DFT results

Compound & Symmetry & Case & lab value & Theory & Remark & Result \\
\hline
monoclinic Ga$_4$Al$_3$P$_2$As$_5$ & Cm, monoclinic & neutral arsenic-on-gallium antisite (AsGa) (site 4 of 4), simulation box of 42 atoms & - & HSE06 & - & computed largest spacing between adjacent energy levels near the Fermi level 0.889 eV; computed HOMO-LUMO gap 0.889 eV \\
orthorhombic FeCl$_4$ & Cmmm, orthorhombic & - & - & HSE06 & - & computed largest spacing between adjacent energy levels near the Fermi level 0.835 eV; computed HOMO-LUMO gap 0.000 eV; largest atomic spin magnetic moment 3.610 μ_B \\
orthorhombic LaSF & Pnma, orthorhombic & oxygen substitutional on fluorine (OF), substitution level 1/8 & undoped LaSF (tetragonal, PbFCl type, P4/nmm): optical gap = 3.0 eV (diffuse reflectance) & HSE06 & - & computed largest spacing between adjacent energy levels near the Fermi level 2.304 eV; computed HOMO-LUMO gap 1.762 eV; net magnetic moment of the simulation cell (spin only) 1 μ_B; largest atomic spin magnetic moment 0.345 μ_B \\
delafossite ScCuO$_2$ & R$\bar{3}$m, rhombohedral & manganese substitutional on scandium (MnSc), substitution level 1/13 & undoped ScCuO2 (3-layer polytype, R-3m): optical gap = 3.88 eV (powder, UV-vis absorption spectra) & DD-RSH-CAM & doubtful: the run may have ended in a false, metastable or unconverged electronic or spin state & computed largest spacing between adjacent energy levels near the Fermi level 2.069 eV; computed HOMO-LUMO gap 0.000 eV; largest atomic spin magnetic moment 4.399 μ_B \\
HgZn2S2Se & R3m & P substituting for S (next to 4 Zn), 1 in 8 & - & HSE06 & doubtful & computed largest spacing between adjacent energy levels near the Fermi level 1.192 eV; net magnetic moment of the simulation cell (spin only) 0.000 μ_B; largest atomic spin magnetic moment 0.000 μ_B \\
orthorhombic Ca$_3$MgO$_4$ & Pmmm, orthorhombic & nitrogen substitutional on oxygen (NO) (site 2 of 3), substitution level 1/16 & - & HSE06 & doubtful & computed largest spacing between adjacent energy levels near the Fermi level 2.364 eV \\
stannite-type Cu2ZnGeS4 & - & Re substitutional on Zn (Re_Zn), 1 in 5 & undoped Cu2ZnGeS4 (stannite, I-42m): band gap = 2.25 eV (300 K, direct) & PBEsol & - & computed largest spacing between adjacent energy levels near the Fermi level 0.484 eV; computed HOMO-LUMO gap 0.000 eV \\
NaTl3Br4 & Cmmm & Te substituting for Br (next to 2 Na and 4 Tl), 25% Te & - & PBEsol & - & computed largest spacing between adjacent energy levels near the Fermi level 0.916 eV; computed HOMO-LUMO gap 0.000 eV \\
rhombohedral Y$_2$GeCl$_2$ & R$\bar{3}$m, rhombohedral & - & - & r2SCAN+D3(BJ) & - & computed largest spacing between adjacent energy levels near the Fermi level 0.306 eV; computed HOMO-LUMO gap 0.306 eV \\
Zr2N2S & P-3m1 & - & Zr2N2S (P63/mmc): optical gap = 2.9 eV (film, nanostructure, 99 nm, ellipsometry) & HSE06 & - & computed largest spacing between adjacent energy levels near the Fermi level 1.446 eV; computed HOMO-LUMO gap 1.446 eV \\
monoclinic MgCdSSe & Pm, monoclinic & neutral selenium vacancy (VSe) (next to 3 Cd and 1 Mg), simulation box of 32 atoms & - & HSE06 & - & computed largest spacing between adjacent energy levels near the Fermi level 2.615 eV; computed HOMO-LUMO gap 2.615 eV \\
cubic Mg$_6$TiO$_8$ & Fm$\bar{3}$m, cubic & - & - & MS-B86bl & - & computed largest spacing between adjacent energy levels near the Fermi level 4.117 eV; computed HOMO-LUMO gap 4.117 eV \\